First-principles data

tetragonal zirconium disulphide (space group P4₂/nmc) by DFT (r2SCAN) -> ΔEf -1.60 eV per atom [measured: ZrS2 (hexagonal, P-3m1): formation enthalpy -577.4 kJ/mol (298 K)]
FePtNi6 (space group P4/mmm), +1% biaxial strain in the (110) plane by SevenNet-l3i5 (machine-learned potential) -> cell volume per atom 11.6 Å³/atom
hexagonal carborundum (space group P6₃/mmc) by DFT (PBEsol) -> density of states within about 0.2 eV of the Fermi energy 0.117 states/eV per atom, structural energy difference relative to the P63mc form 707.1 meV/atom
tetragonal ordered ZnSe₀.₅Te₀.₅ (space group P4̄m2) by DFT (PBEsol) -> calculated density 5.596 g/cc, average nearest-neighbor distance 2.505 angstrom, a 4.142 angstrom, length of lattice vector c 5.835 angstrom, Zn-site bond length averaged over the 4 nearest neighbours 2.535 angstrom
tetragonal ordered Sn₀.₅Ge₀.₅N (space group I4̄2d), 9 GPa by DFT (PBE) -> cell volume per atom 13.6 Å³/atom
BaSrPb2O6 (space group Pmma), Pmma order with 67% unlike pairs by DFT (PBEsol) -> cell volume per atom 15.2 Å³/atom
tetragonal Ba₃Zr₂Te₇ (space group I4/mmm) by DFT (r2SCAN) -> cell volume per atom 37.9 Å³/atom
monoclinic ScSb₃SeTe₅ (space group Cm) by DFT-LDA -> directionally averaged hole effective mass (harmonic mean) 0.514 m_0
trigonal CsVMo₂O₈ (space group P3̄m1), 4 GPa by DFT (PBEsol) -> cell volume per atom 16.5 Å³/atom [measured: CsVMo2O8 (P-3m1) at ambient pressure: volume 18.45 Å³/atom (diffraction)]
orthorhombic TiHf₂NbO₈ (space group Pmmm) by DFT-LDA -> cell volume per atom 11.5 Å³/atom
orthorhombic Pt₁₀Zn₃Sn₃ (space group Amm2), -1.2% (100) biaxial strain by DFT (PBEsol) -> energy difference ΔE with respect to the unstrained lattice 3.317 meV/atom, average in-plane normal stress (+ tensile, − compressive) -2.814 GPa
monoclinic GaVAs₂I₂ (space group Cm) by vdW-DF-cx -> magnetic moment 0.12 μB/atom